DFT results

According to evGW0@PBEsol, Nb₂BaNa₂O₇ (space group I4/mmm) has a calculated lowest direct band-gap energy E_dir of 3.726 eV.
According to r2SCAN0, C₁₅H₁₀O₂ (space group P-1) (at 1.5 GPa) has a calculated lowest direct band-gap energy E_dir of 3.079 eV.
According to LC-ωPBE, TiPbAs₂O₈ (space group C2/m) (+1.5% biaxial strain in the (010) plane) has a calculated lowest direct band-gap energy E_dir of 9.622 eV.
At the r2SCAN+rVV10 level, PbZrO3 (space group Pbam) (+3% biaxial strain in the (001) plane) shows a calculated lowest direct band-gap energy E_dir of 3.211 eV.
According to mTASK, CuNa₅O₂Te (space group P4/mmm) (+1.2% shear strain between [100] and [001]) has a calculated lowest direct band-gap energy E_dir of 3.480 eV.
According to r2SCAN+rVV10, GeO (space group I4/m) has a calculated lowest direct band-gap energy E_dir of 1.959 eV.
At the HSE06+D3 level, C2H7N3O2 (space group P-1) (at 4 GPa) shows a calculated lowest direct band-gap energy E_dir of 5.006 eV.
At the M05-2X level, SnHfBa₂S₆ (space group Pmn2₁) shows a calculated lowest direct band-gap energy E_dir of 4.715 eV.
According to TASK, TaAu₃S₃Te (space group R3m) has a calculated lowest direct band-gap energy E_dir of 1.976 eV.
According to HSE06+D3, Ga₂TeS (space group P-3m1) has a calculated lowest direct band-gap energy E_dir of 0.727 eV.
According to rev-vdW-DF2, Ge2Sb4SeTe7 (space group Pm) (remark: doubtful: the gap is so narrow that the bands may be crossed or inverted) has a calculated lowest direct band-gap energy E_dir of 0.224 eV.
At the HSE06 level, Mg₂GeO₄ (space group I-42d) (+3% biaxial strain in the (001) plane) shows a calculated lowest direct band-gap energy E_dir of 5.040 eV, a strain energy of 9.471 meV per atom and a direction-averaged in-plane stress σ_ip (positive for tension) of 4.333 GPa. Experimentally, Mg2GeO4 (spinel, Fd-3m) has an optical gap of 5.1 eV (film, spectroscopic ellipsometry).
According to HISS, C₁₈H₁₄O₂S₂ (space group P-1) (at 1 GPa) has a calculated lowest direct band-gap energy E_dir of 1.750 eV and a hole conductivity effective mass (directional harmonic mean) of 1.459 m_0.
According to HSE03, Ag₂CaS₂ (space group P-3m1) (at 10 GPa) has a calculated lowest direct band-gap energy E_dir of 1.862 eV, a hole conductivity effective mass (directional harmonic mean) of 0.458 m_0 and a median energy of optical transitions of 6.404 eV.
According to HSEsol, Zn₃Pb₃S₂Se₄ (space group Cm) (on the lattice of Cd3Zn3S2Se4) has a calculated lowest direct band-gap energy E_dir of 2.010 eV.
According to HSE06, fluorite CaF₂ (+0.5% uniaxial strain along [111]) has a calculated lowest direct band-gap energy E_dir of 9.599 eV, a hole conductivity effective mass (directional harmonic mean) of 1.952 m_0, a strain energy of 0.092 meV per atom and an axial stress under uniaxial loading (tensile positive) of 0.425 GPa. Experiment gives unstrained CaF2 (Fm-3m) a smallest direct gap of 12.1 eV (far-UV reflectance).